Calculated properties

Formula	Space group	Case	experiment	Functional	Remark	Calculated band gap [eV]
TeAsCl	C2/m	-	-	GW (G0W0@PBE)	-	0.76
Bi2Ge3O9	P63/m	-2.4% biaxial strain in the (11-20) plane	-	r2SCAN0	-	5.49
C10H10F6ClN2P	C2/m	+1.5% shear strain between [100] and [010]	-	DD-RSH-CAM	doubtful: the differences between the cells may be largely numerical noise or rounding	7.64
TaW5	P4/mmm	-2% biaxial strain in the (001) plane	-	SG4	-	0.00
SnPd5Te2	I4/mmm	+2% biaxial strain in the (001) plane, other dimensions held	-	rev-vdW-DF2	-	0.00
C22H32O4	P-1	-	-	HSE06+D3(BJ)	-	4.06
Mo2W3Nb3	Cmm2	+1% uniaxial strain along [100]	-	HSE06	-	0.00
Ge5SSe4	I4/m	-	-	HSE06	-	0.00
C9H6FNO3Se	P-1	-	-	PBEsol+D3	-	1.61
Pu2O2Te	P-3m1	-	Pu2O2Te (I4/mmm): band gap 0.65 eV (resistivity against temperature)	PBEsol+U+SOC	doubtful	0.00
C4N5S3	P-1	+1% biaxial strain in the (100) plane	-	LDA	-	0.00
SnBi2SrO6	R3	-2.4% biaxial strain in the (10-10) plane	-	HSE06	doubtful: the cells may differ in a second way, such as a distortion that only some of them made, so their differences needn't come from the stated change	4.24